NbSi8Ti3 (Pmm2), -1% uniaxial deformation along [100] by DFT-PBEsol => E_strain 1.075 meV/atom, σ (uniaxial, tension positive) -2.305 GPa
Co2Pt3PdNi2 (Pmm2), -1% biaxial strain in the (100) plane by optB88-vdW => magnetic moment per atom 0.83 μB per atom
CuPt-type In0.5Al0.5P, under biaxial strain of -4.5% in the (0001) plane by DFT-PBE => E_strain 48.47 meV/atom, average in-plane normal stress (+ tensile, − compressive) -7.742 GPa
ordered ZnS0.8Te0.2 (I-4m2), under biaxial strain of +1.5% in the (001) plane by PET-OMAD-S (machine-learned potential) => cell volume per atom 21.0 A^3/atom
Ge2LaRu2 (I4/mmm), in the LaMn2Ge2 lattice by DFT (LDA) => electronic density of states near the Fermi level (within about 0.2 eV) 0.671 states/eV per atom
shandite Ni3S2Sn2 by SevenNet-l3i5 (machine-learned potential) => cell volume per atom 16.9 A^3/atom [expt.: volume 16.19 Å³/atom (diffraction)]
niobium carbide (NbC) (P63/mmc), at 10 GPa by DFT-PBEsol => cell volume per atom 11.2 A^3/atom [expt.: NbC (Fm-3m) at ambient pressure: volume 11.16 Å³/atom (diffraction)]
YIr2Si2 (I4/mmm) by DFT-PBEsol => crystallographic density D_x 10.87 g/cm³, average nearest-neighbor distance 2.532 Å, a-axis lattice constant 4.041 Å, c-axis lattice parameter 9.907 Å, average of the 16 shortest interatomic distances from the Y site 3.148 Å [expt.: a = 4.048 Å (ThCr2Si2-type (low-temperature polymorph), 300 K, powder XRD)]
NiS4V (P-6m2) by PET-OMat-S (machine-learned potential) (remark: doubtful: it includes the strain energy of another functional's geometry) => E_f -0.43 eV per atom
ordered Mg0.5Zn0.5O (Pmn21), under biaxial strain of -0.5% in the (001) plane by HSE06@PBE => calculated E_g^dir 3.531 eV [expt.: Mg0.5Zn0.5O (alloy, P63mc): band gap 4.5 eV (film)]
Fe9PdPt2 (P4/mmm) by EAM (force field) => lowest zone-centre optic mode frequency (negative when imaginary) 73.26 cm⁻¹
vanadium nitride (VN) (P63/mmc) by DFT-PBEsol => cell volume per atom 8.4 A^3/atom [expt.: VN (Fm-3m): volume 8.77 Å³/atom (diffraction)]
CGa (P63/mmc) by rev-vdW-DF2 => cell volume per atom 12.8 A^3/atom
TiWO5 (Pmn21) by SevenNet-l3i5 (machine-learned potential) => Debye temperature from elastic wave velocities 439.0 K
Ta3TiVC5 (I4mm) by DFT-PBE => E_f -0.67 eV per atom
La2Co3Cu3 (Pmmm), +2.4% biaxial strain in the (001) plane by DFT (LDA) (remark: doubtful) => electronic density of states near the Fermi level (within about 0.2 eV) 0.685 states/eV per atom, average in-plane normal stress (+ tensile, − compressive) 3.083 GPa
Cd3SeTe2 (Imm2), in the Hg3SeTe2 lattice by DFT (LDA) => modulus of rigidity (Hill average) 15.84 GPa, Young's modulus E in the Hill approximation 42.53 GPa, isotropic Poisson ratio (VRH) 0.343, speed of sound (longitudinal, polycrystalline) 3.370 km/s, aggregate shear-wave velocity V_S 1.649 km/s, Debye temperature from elastic wave velocities 173.9 K
B2 CaTl by PET-OMat-S (machine-learned potential) => cell volume per atom 29.8 A^3/atom [expt.: volume 28.47 Å³/atom (diffraction)]
ordered AlAs0.5Sb0.5 (R3m), [11-20] axis strained by +2%, remaining dimensions unchanged by DFT-r2SCAN (remark: without LO-TO splitting) => maximum zone-center phonon frequency (no LO-TO splitting) 355 cm⁻¹
Al3N7Sc4 (C2/m) by DFT-PBEsol => E_f -1.68 eV per atom
NiP4Si3 (I-42m), at 2 GPa by DFT-PBE => calculated E_g^dir 0.521 eV
ordered CsSnCl1.5Br1.5 (Pmm2), under biaxial strain of -2.4% in the (001) plane by DFT-r2SCAN => a-axis lattice constant 5.566 Å, b lattice parameter 7.948 Å, c-axis lattice parameter 8.300 Å, crystallographic density D_x 3.841 g/cm³, average nearest-neighbor distance 2.949 Å, shortest Br–X distance (X in the first shell) 2.789 Å
Cr2AlNbSe6 (R3) by LAK => magnetic moment per atom 0.40 μB per atom
galena (lead sulfide) (Fm-3m), -1.5% uniaxial deformation along [001] by DFT-PBEsol (remark: without LO-TO splitting) => maximum zone-center phonon frequency (no LO-TO splitting) 101 cm⁻¹ [expt.: unstrained PbS (Fm-3m): highest zone-centre phonon 65 cm⁻¹ (at 300 K)]
GeSi2C2Sn (Cm), +1% uniaxial strain along [010] by optB88-vdW => cell volume per atom 15.8 A^3/atom
ScB5P6 (Amm2) by GFN1-xTB (tight binding) => electronic density of states near the Fermi level (within about 0.4 eV) 0.623 states/eV per atom
Sn3Si7 (I-4m2) by PET-OMAD-S (machine-learned potential) (remark: without LO-TO splitting) => maximum zone-center phonon frequency (no LO-TO splitting) 465 cm⁻¹
GaNb2Rh (Pmmm) by DFT-PBEsol => electronic density of states near the Fermi level (within about 0.2 eV) 0.607 states/eV per atom, Fermi-surface average of v_F 4.831 10⁵ m/s
zinc sulfide (ZnS) (P63mc), under biaxial strain of +1% in the (0001) plane by SevenNet-l3i5 (machine-learned potential) => E_strain 1.730 meV/atom, average in-plane normal stress (+ tensile, − compressive) 1.351 GPa
MnTe2Zn (P-4m2), under biaxial strain of +1.5% in the (001) plane, other dimensions fixed by DFT-PBEsol (remark: doubtful) => hole effective mass (harmonic mean over directions) 0.749 m_0
In3Pd (P63/mmc) by DFT-r2SCAN (remark: doubtful) => electronic density of states near the Fermi level (within about 0.2 eV) 0.416 states/eV per atom
ordered Sn0.5Si0.5O2 (C2221) by DFT-r2SCAN => m_e* 0.57 m_0